Calculated properties

## Bi2Se3, sheet
HSE06@PBE results
calculated VBM–CBM gap: 1.39 eV

## PbSb2O6-type SrSb2O6 (P-31m), -1.5% biaxial strain in the (0001) plane
HSE06@PBE results
calculated VBM–CBM gap: 4.77 eV
lab value: unstrained SrSb2O6 (P-31m): band gap = 5.0 eV (powder, optical)

## HgY (Pm-3m)
DFT-LDA results
calculated VBM–CBM gap: 0.00 eV

## wurtzite magnesium telluride
GGA-PBEsol results
calculated VBM–CBM gap: 2.39 eV
lab value: band gap = 3.49 eV (β, wurtzite, direct)

## cubic barium zirconate (Pm-3m, no. 221)
GW (G0W0 from PBE) results
calculated VBM–CBM gap: 4.61 eV
lab value: band gap = 5.0 eV (perovskite, powder, optical spectroscopy)

## rhombohedral Bi2SSeTe (R3m, no. 160)
PBE0@PBE results
calculated VBM–CBM gap: 0.77 eV

## rhombohedral HfMoC2 (R-3m, no. 166), with the lattice vectors of TiMoC2
DFT-LDA results
calculated VBM–CBM gap: 0.00 eV

## monoclinic NiCoB2 (P21/m, no. 11), -1.5% uniaxial strain parallel to [100]
LDA (VWN) results
calculated VBM–CBM gap: 0.00 eV

## cubic boron phosphide (F-43m, no. 216), with the lattice vectors of BAs
PBE0@PBE results
calculated VBM–CBM gap: 2.78 eV
lab value: unstrained BP (zincblende, F-43m): band gap = 2.1 eV (300 K)

## ScInN2 (R-3m), +1.6% biaxial strain in the (0001) plane, other dimensions held
DFT-LDA results
calculated VBM–CBM gap: 1.85 eV

## hexagonal boron nitride (P-6m2, no. 187)
GW (G0W0 from PBE) results
calculated VBM–CBM gap: 5.80 eV
lab value: optical gap = 6.04 eV (deep-UV cryogenic micro-photoluminescence of the exciton)

## cubic magnesium arsenide (Pn-3m, no. 224), biaxially strained by +1.6% in the (001) plane
SCAN results
calculated VBM–CBM gap: 1.01 eV
lab value: unstrained Mg3As2 (cubic, Ia-3): band gap = 2.6 eV

## tetragonal SnPb3O4 (I4mm, no. 107), (001) biaxial strain, ε_∥ = +2.4%, ε_⊥ = 0
HSE results
calculated VBM–CBM gap: 1.77 eV

## monoclinic Ge8S3Se4Te (Pm, no. 6), under +4.5% shear between [001] and [010]
PBE0@PBE results
calculated VBM–CBM gap: 1.65 eV

## Ba2TiRuO6 (Fm-3m)
HSE results
calculated VBM–CBM gap: 0.00 eV

## orthorhombic WSnO4 (Cmmm, no. 65)
GGA-PBE results
calculated VBM–CBM gap: 0.00 eV
lab value: WSnO4 (β, P213): optical gap = 2.91 eV (powder, microcubes)

## orthorhombic K5LiS6 (Amm2, no. 38)
GGA-PBE results
calculated VBM–CBM gap: 1.34 eV

## 2H-tungsten diselenide (P63/mmc, no. 194)
GW (G0W0 from PBE) results
remark: doubtful
calculated VBM–CBM gap: 1.36 eV
lab value: band gap = 1.22 eV (indirect)

## tetragonal GaAlSb2 (P-4m2, no. 115)
GW (G0W0 from PBE) results
calculated VBM–CBM gap: 1.23 eV

## BaAl4 (I4/mmm)
PBE+D3 results
calculated VBM–CBM gap: 0.00 eV

## tetragonal Pb3Ti2SnO9 (P4mm, no. 99), biaxially strained by -2% in the (100) plane
GGA-PBEsol results
calculated VBM–CBM gap: 1.54 eV

## BaSrHfTiO6 (Pmmm)
PBE0 results
calculated VBM–CBM gap: 4.56 eV

## trigonal In3GaTe2Se2 (P3m1, no. 156), biaxially strained by +2.4% in the (0001) plane
HSE06@PBE results
remark: doubtful: a single step from semilocal orbitals may not be sound here
calculated VBM–CBM gap: 0.30 eV

## SnSiO4 (Cmmm), on the lattice of SnGeO4
GW (G0W0 from PBEsol) results
calculated VBM–CBM gap: 2.28 eV

## tetragonal HfSn3O8 (P-42m, no. 111)
r²SCAN results
calculated VBM–CBM gap: 2.48 eV

## orthorhombic Na2AuP (Cmcm, no. 63)
mBJ results
calculated VBM–CBM gap: 1.24 eV

## tetragonal TiRuIrAl (P4mm, no. 99), under 9 GPa pressure
GGA-PBEsol results
calculated VBM–CBM gap: 0.00 eV

## rhombohedral BiSbSeTe2 (R3m, no. 160), biaxially strained by +2.4% in the (0001) plane
PBE0@PBE results
remark: doubtful: the step to a band edge, which was taken from another method's bands, may not hold here
calculated VBM–CBM gap: 0.29 eV

## SnSi6C7 (R3m)
r²SCAN results
calculated VBM–CBM gap: 0.98 eV

## monoclinic LiAg3Br4 (C2/m, no. 12)
HSE results
calculated VBM–CBM gap: 2.58 eV

## rhombohedral PbSnPSb (R3m, no. 160)
GGA-PBE results
calculated VBM–CBM gap: 0.00 eV

## monoclinic SnGe3S2Se2 (Pm, no. 6)
GW (G0W0 from PBE) results
calculated VBM–CBM gap: 1.21 eV